Calculated properties

r2SCAN+D3(BJ) run on CrIrTe in No. 63, at 6 GPa finished: cell volume per atom = 18.3 Å³/atom
PET-OMat-S (machine-learned potential) run on Ti5Mo4 in P-3m1, -1.2% biaxial strain in the (10-10) plane finished: cell volume per atom = 16.1 Å³/atom
rev-vdW-DF2 run on PdHCl6 in No. 12 finished: cell volume per atom = 21.4 Å³/atom
HSE06+D3 run on C7H9NO2S in No. 1, at 2 GPa finished: cell volume per atom = 8.6 Å³/atom [experiment: C7H9NO2S (P1) at ambient pressure: volume = 10.14 Å³/atom (295 K, diffraction)]
PET-OMat-S (machine-learned potential) run on KNaCu2S2 in No. 58 finished: cell volume per atom = 20.3 Å³/atom
HISS run on Sc5RuPd4 in No. 123 finished: cell volume per atom = 17.6 Å³/atom
HSE06 hybrid DFT run on CuLi2InF6 in No. 146 finished: cell volume per atom = 11.6 Å³/atom
r2SCAN meta-GGA run on Au2AlGaSSe3 in P1 finished: cell volume per atom = 23.9 Å³/atom
HSE06 hybrid DFT run on Al3Ga3S6TeSe2 in No. 8, (001)-plane biaxial strain: +3% finished: cell volume per atom = 24.7 Å³/atom
PET-OMat-S (machine-learned potential) run on B2 IrAl in Pm-3m finished: cell volume per atom = 13.7 Å³/atom
r2SCAN meta-GGA run on CoGe2 in P42/mnm finished: cell volume per atom = 16.5 Å³/atom
r2SCAN meta-GGA run on Hf2Sc4CuAu in No. 47 finished: cell volume per atom = 20.8 Å³/atom
r2SCAN meta-GGA run on Co7Ir in No. 139 finished: cell volume per atom = 11.5 Å³/atom
TM run on YAu2Al in No. 225 finished: cell volume per atom = 19.2 Å³/atom
HSE06 hybrid DFT run on LaAlF6 in No. 225, uniaxially strained by -1% along [110] finished: cell volume per atom = 17.7 Å³/atom
PET-OMAD-S (machine-learned potential) run on In3Ga4AlAs8 in No. 6 finished: cell volume per atom = 24.8 Å³/atom
GAM run on Sn2Ge2SSe3 in No. 139, at 3 GPa finished: cell volume per atom = 25.3 Å³/atom
HSE06 hybrid DFT run on SrEu4Mg in P4/mmm finished: cell volume per atom = 47.1 Å³/atom
r2SCAN meta-GGA run on SiBi3O7 in No. 20 finished: cell volume per atom = 13.2 Å³/atom
TM run on Ni9Al2Si in No. 123, at 4.5 GPa (remark: doubtful: the cell isn't fully relaxed) finished: cell volume per atom = 10.5 Å³/atom
r2SCAN meta-GGA run on Ga4AlPN6 in No. 146 finished: cell volume per atom = 11.2 Å³/atom
r2SCAN meta-GGA run on B2 RuAl, (110)-plane biaxial strain: +1.6% finished: cell volume per atom = 13.5 Å³/atom [experiment: unstrained RuAl (Pm-3m): volume = 13.39 Å³/atom (diffraction)]
SOGGA run on Ti5Se4 in I4/m, at 7.5 GPa finished: cell volume per atom = 16.2 Å³/atom
DFT (PBEsol) run on In4B2N4AsP in No. 8 finished: cell volume per atom = 14.4 Å³/atom